ZrNb2O5 in P-1
functional: r2SCAN
remark: the magnetic order is undecided
largest atom-resolved magnetic moment: 0.15 Bohr magnetons
magnetisation μ$_{0M}$: 0.02 T

rhombohedral CrNbRuSe$_{6}$ in R3m
functional: r²SCAN+rVV10
remark: the magnetic order is undecided
largest atom-resolved magnetic moment: 2.70 Bohr magnetons
magnetisation μ$_{0M}$: 0.00 T
absolute spin polarisation at the Fermi level: 0.00 %
min(E$_{non}$-FM) − E$_{FM}$: -1 meV per magnetic atom

monoclinic PdGa$_{2}$O$_{3}$ in P2/m
functional: r2SCAN
remark: the magnetic order is undecided
largest atom-resolved magnetic moment: 0.28 Bohr magnetons
magnetisation μ$_{0M}$: 0.00 T
absolute spin polarisation at the Fermi level: 0.00 %
min(E$_{non}$-FM) − E$_{FM}$: -2 meV per magnetic atom

orthorhombic La$_{2}$CoTiS$_{5}$ in Pnma
functional: r²SCAN+rVV10
largest atom-resolved magnetic moment: 1.53 Bohr magnetons
magnetisation μ$_{0M}$: 0.00 T

orthorhombic Sr$_{2}$ScO$_{3}$ in Immm
functional: r²SCANh
largest atom-resolved magnetic moment: 0.09 Bohr magnetons
magnetisation μ$_{0M}$: 0.00 T

monoclinic CuMnO$_{2}$ in C2/c
functional: r²SCAN+U
largest atom-resolved magnetic moment: 3.37 Bohr magnetons
magnetisation μ$_{0M}$: 0.00 T
min(E$_{non}$-FM) − E$_{FM}$: -36.6 meV per magnetic atom
experiment: CuMnO2 (triclinic low-temperature crednerite (C-1 setting), P-1): ordered moment 3.03 μB (for Mn, 4 K, neutron powder diffraction)

orthorhombic ZnCrF$_{4}$ in Cmmm
functional: r²SCAN+U
remark: the magnetic order is undecided
largest atom-resolved magnetic moment: 3.15 Bohr magnetons
magnetisation μ$_{0M}$: 0.64 T
min(E$_{non}$-FM) − E$_{FM}$: 0.0 meV per magnetic atom

MnAl3PS4 in P3m1
functional: r²SCAN+rVV10
largest atom-resolved magnetic moment: 3.89 Bohr magnetons
magnetisation μ$_{0M}$: 0.00 T
min(E$_{non}$-FM) − E$_{FM}$: -188 meV per magnetic atom

monoclinic CuSc$_{2}$O$_{4}$ in P2/c
functional: r2SCAN
remark: the magnetic order is undecided
largest atom-resolved magnetic moment: 0.62 Bohr magnetons
magnetisation μ$_{0M}$: 0.00 T
min(E$_{non}$-FM) − E$_{FM}$: 0.0 meV per magnetic atom

Ni2AlZr2N5 in P1
functional: r2SCAN
largest atom-resolved magnetic moment: 1.51 Bohr magnetons
magnetisation μ$_{0M}$: 0.11 T
min(E$_{non}$-FM) − E$_{FM}$: -149 meV per magnetic atom

tetragonal Ta$_{2}$V$_{4}$InSn in P4/mmm
functional: r2SCAN
largest atom-resolved magnetic moment: 2.03 Bohr magnetons
magnetisation μ$_{0M}$: 0.00 T
absolute spin polarisation at the Fermi level: 0.00 %
min(E$_{non}$-FM) − E$_{FM}$: -280 meV per magnetic atom

orthorhombic CaTiRhAgBi$_{3}$ in Pmm2
functional: r2SCAN
largest atom-resolved magnetic moment: 0.80 Bohr magnetons
magnetisation μ$_{0M}$: 0.00 T
absolute spin polarisation at the Fermi level: 0.00 %
min(E$_{non}$-FM) − E$_{FM}$: -14 meV per magnetic atom

triclinic Cr$_{2}$PoTe$_{2}$ in P-1
functional: r2SCAN
largest atom-resolved magnetic moment: 3.44 Bohr magnetons
magnetisation μ$_{0M}$: 0.53 T
absolute spin polarisation at the Fermi level: 68 %
min(E$_{non}$-FM) − E$_{FM}$: 38.3 meV per magnetic atom

orthorhombic La$_{3}$Y$_{2}$Si$_{5}$ in Cmcm
functional: r2SCAN
remark: the magnetic order is undecided
largest atom-resolved magnetic moment: 0.07 Bohr magnetons
magnetisation μ$_{0M}$: 0.04 T
absolute spin polarisation at the Fermi level: 21 %
min(E$_{non}$-FM) − E$_{FM}$: 2 meV per magnetic atom

monoclinic V$_{4}$SiAs$_{4}$ in P2$_{1}$/m
functional: r²SCAN+rVV10
largest atom-resolved magnetic moment: 1.53 Bohr magnetons
magnetisation μ$_{0M}$: 0.00 T
absolute spin polarisation at the Fermi level: 0.00 %
min(E$_{non}$-FM) − E$_{FM}$: -96 meV per magnetic atom

orthorhombic V$_{3}$Te$_{2}$Se in Cmcm
functional: r²SCAN+rVV10
largest atom-resolved magnetic moment: 2.46 Bohr magnetons
magnetisation μ$_{0M}$: 0.00 T
min(E$_{non}$-FM) − E$_{FM}$: -190 meV per magnetic atom

cubic Ba$_{2}$CuNbO$_{6}$ in Fm-3m
functional: HSE06
largest atom-resolved magnetic moment: 1.10 Bohr magnetons
magnetisation μ$_{0M}$: 0.00 T
min(E$_{non}$-FM) − E$_{FM}$: -57 meV per magnetic atom

tetragonal Ca$_{7}$La$_{2}$Y$_{2}$O$_{9}$ in I4/mmm
functional: r2SCAN
largest atom-resolved magnetic moment: 0.14 Bohr magnetons
magnetisation μ$_{0M}$: 0.05 T
absolute spin polarisation at the Fermi level: 53 %
min(E$_{non}$-FM) − E$_{FM}$: 11 meV per magnetic atom

monoclinic Ga$_{2}$TiO$_{2}$ in P2/c
functional: r2SCAN
remark: the magnetic order is undecided
largest atom-resolved magnetic moment: 0.07 Bohr magnetons
magnetisation μ$_{0M}$: 0.01 T
absolute spin polarisation at the Fermi level: 41 %
min(E$_{non}$-FM) − E$_{FM}$: 1 meV per magnetic atom

tetragonal CoCrZrO$_{5}$ in P4/nmm
functional: r²SCAN+U
largest atom-resolved magnetic moment: 2.71 Bohr magnetons
magnetisation μ$_{0M}$: 0.00 T
min(E$_{non}$-FM) − E$_{FM}$: -257 meV per magnetic atom

orthorhombic Sc$_{4}$Mg$_{3}$Ag$_{3}$ in Pmm2
functional: r2SCAN
remark: the magnetic order is undecided
largest atom-resolved magnetic moment: 0.44 Bohr magnetons
magnetisation μ$_{0M}$: 0.00 T
absolute spin polarisation at the Fermi level: 0.00 %
min(E$_{non}$-FM) − E$_{FM}$: -2 meV per magnetic atom

tetragonal ZnCoO$_{2}$ in I-42d
functional: r²SCAN+U
largest atom-resolved magnetic moment: 2.47 Bohr magnetons
magnetisation μ$_{0M}$: 0.00 T
min(E$_{non}$-FM) − E$_{FM}$: -37 meV per magnetic atom

triclinic Cu$_{2}$Ga$_{2}$O$_{5}$ in P-1
functional: r2SCAN
largest atom-resolved magnetic moment: 0.61 Bohr magnetons
magnetisation μ$_{0M}$: 0.00 T
min(E$_{non}$-FM) − E$_{FM}$: -50 meV per magnetic atom

monoclinic Mg$_{2}$MnRuN$_{4}$ in C2/m
functional: r2SCAN
largest atom-resolved magnetic moment: 2.62 Bohr magnetons
magnetisation μ$_{0M}$: 0.00 T
absolute spin polarisation at the Fermi level: 0.00 %
min(E$_{non}$-FM) − E$_{FM}$: -31 meV per magnetic atom